MACE-MPA-0 (machine-learned potential) predicts that NbPtSiP [P4/nmm] has an E_f of -0.47 eV per atom.
PBE gives ordered Sc0.5In0.5N [Pm] (remark: doubtful: it includes the strain energy of another functional's geometry) an E_f of -0.76 eV per atom.
PW91 gives a 2D sheet of HfVSe4 a net magnetization of 0.19 μ_B/atom.
MACE-MPA-0 (machine-learned potential) gives Pb2HfTiO6 [P4/mmm] (remark: without LO-TO splitting) a highest-frequency Γ mode without LO–TO splitting of 718 cm-1.
PBEsol gives fluorite-type PtAl2 an atomic volume of 17.3 Å³ per atom. Experiment gives it a volume of 17.20 Å³/atom (diffraction).
PBEsol predicts that InAg7Se4 [C2/m] has a density of 7.236 g/cm^3, an average nearest-neighbor distance of 2.580 Å, a length of lattice vector a of 11.70 Å, a unit-cell parameter b of 7.855 Å, a c of 8.111 Å and a lattice angle β of the conventional cell of 133.1 degrees.
PBE predicts that a 2D sheet of SnPt3S2Se6 (+1.6% uniaxial strain along the shortest lattice vector) has an in-plane lateral strain of -0.368 %.
GFN1-xTB (tight binding) gives 2H-Si0.5Ge0.5 a modulus of rigidity (Hill average) of 37.59 GPa, a Hill Young's modulus EH of 96.75 GPa and a relative total energy (R-3m phase taken as zero) of 31.98 meV per atom.